Computed values

* AgIn3As2Te2 (P-4m2): r2SCAN+rVV10 atomic volume 30.7 A^3/atom
* BaTeS3 (Pnma): r2SCAN+rVV10 atomic volume 28.2 A^3/atom
* PaN (protactinium nitride) (Fm-3m): GGA-PBEsol atomic volume 14.8 A^3/atom
* Mg2Pt3O8 (R-3m): r2SCAN meta-GGA atomic volume 11.7 A^3/atom
* CrTiO4 (I4_1md): r2SCAN+U atomic volume 10.0 A^3/atom
* tau-boride Ni21B6Sb2: r2SCAN meta-GGA atomic volume 10.0 A^3/atom; vs experiment: volume = 10.22 Å³/atom (diffraction)
* Ag2MgSiS4 (I-42m): r2SCAN+rVV10 atomic volume 21.4 A^3/atom
* CaZr2Ir2 (I4/mmm): r2SCAN meta-GGA atomic volume 22.4 A^3/atom
* cubic K2LiAlF6 (Fm-3m): r2SCAN meta-GGA atomic volume 11.9 A^3/atom; vs experiment: volume = 12.06 Å³/atom (diffraction)
* ordered Mg0.5Cd0.5O (R-3m): r2SCAN meta-GGA atomic volume 11.2 A^3/atom
* Mg8V5O16 (C2/m): r2SCAN meta-GGA atomic volume 9.9 A^3/atom
* BiInS2 (R-3m): HSE06 hybrid DFT atomic volume 26.5 A^3/atom
* V3Zn (Cmmm): r2SCAN meta-GGA atomic volume 13.4 A^3/atom
* Mo2CoB2 (Immm): r2SCAN meta-GGA atomic volume 10.1 A^3/atom
* pašavaite (Pd3Pb2Te2): r2SCAN+rVV10 atomic volume 23.7 A^3/atom; vs experiment: volume = 23.04 Å³/atom (diffraction)
* SiAsSe (C2/m): r2SCAN+rVV10 atomic volume 24.3 A^3/atom
* Sr3SnS4 (Cmmm): r2SCAN+rVV10 atomic volume 26.7 A^3/atom
* Ca4MgGa8O17 (C2), spin-paired calculation: r2SCAN+U atomic volume 11.3 A^3/atom
* MnCuAl2 (P4/mmm): r2SCAN meta-GGA atomic volume 13.3 A^3/atom
* Li3YBi2 (P-3m1): rev-vdW-DF2 atomic volume 22.4 A^3/atom
* alpha-cadmium sulfate: r2SCAN meta-GGA atomic volume 12.2 A^3/atom; vs experiment: volume = 12.12 Å³/atom (diffraction)
* Sc2V2C3 (P4/mmm): r2SCAN meta-GGA atomic volume 12.1 A^3/atom
* Ca2GeSiN4 (I-42m): r2SCAN meta-GGA atomic volume 13.1 A^3/atom
* Pb3TiO5 (Pmmn): r2SCAN+rVV10 atomic volume 16.0 A^3/atom
* ordered Hf0.5Ti0.5O2 (P2_12_12): HSE06 hybrid DFT atomic volume 11.2 A^3/atom
* MgGa2Se2S2 (R-3m): r2SCAN+rVV10 atomic volume 22.5 A^3/atom
* Tl4Ni7(PO4)6 (Cm): r2SCAN+U+rVV10 atomic volume 12.0 A^3/atom; vs experiment: volume = 12.13 Å³/atom (diffraction)
* CaFeO3 (calcium ferrate(IV)) (Pnma): r2SCAN meta-GGA atomic volume 10.5 A^3/atom
* Co2FeO4 (Imma): r2SCAN meta-GGA atomic volume 9.9 A^3/atom
* TiMo (Cmmm): r2SCAN meta-GGA atomic volume 15.8 A^3/atom
* KC6O3NH4 (P2_1/c): HSE06+D3 atomic volume 10.3 A^3/atom
* Sr4RhSbO8 (Cmmm), spin-paired calculation: r2SCAN meta-GGA atomic volume 14.2 A^3/atom